(0 0 1)-oriented Ca3Al2O6 surface (I4/mmm) by r²SCAN → ionisation energy 4.43 eV
chalcopyrite MgGeAs2, bands: hse06, direction: fastest, kelvin: 300, field: 100, length: 50, height: 0.5 by ensemble Monte Carlo (on r2SCAN's valleys corrected by HSE06, with an input set by hand) (remark: with an input chosen by hand) → electron peak velocity v_peak 1.73 10⁷ cm/s, electric field to reach 90% of the maximum electron drift velocity 7.1 kV/cm, electric field at peak electron drift velocity 9.8 kV/cm, percentage fall in electron velocity from its maximum on doubling the field 41 %, electron drift velocity vd at E = 100 kV/cm 0.42 10⁷ cm/s, average carrier energy for electrons under a 100 kV/cm applied field 0.554 eV
(1 1 4)-oriented Y2Ge5 surface (Pmmn) by r²SCAN → surface formation energy 0.91 J m-2
orthorhombic LaLuO3 by HSE → computed Eg^dir 6.37 eV [experimental value: optical gap = 5.6 eV (at an unstated temperature, on a single crystal)]
tetragonal BiOBr by HSE06+D3 → computed Eg 3.01 eV [experimental value: band gap = 2.87 eV]
LiBr·H2O (Cmcm) by r²SCAN → formation energy -1.36 eV per atom [experimental value: formation enthalpy = -662.4 kJ/mol for LiH2BrO (powder, 298.15 K, National Bureau of Standards evaluation of thermochemical measurements)]
TiNb4In (C2/m) by r²SCAN → modulus of elasticity in shear 49 GPa, modulus of elasticity 132 GPa
(0 1 1)-oriented NiNb2O6 surface (Pbcn) by r2SCAN+U (remark: perhaps lowered by a distortion) → surface formation energy 1.09 J m-2
(0 0 1)-oriented Cd2SiTe4 surface (I-4) by r2SCAN+rVV10 → surface formation energy 0.46 J m-2
Nb2MoB2 (P4/mbm) by r²SCAN → modulus of elasticity in shear 197 GPa, modulus of elasticity 476 GPa
SrGe4O9 (P321), (02-21) surface by r²SCAN → surface formation energy 1.12 J m-2
Li3VS4 (P-43m) by a fit to the RPA's screening (on r2SCAN's bands) → inverse screening length 1.13 Å⁻¹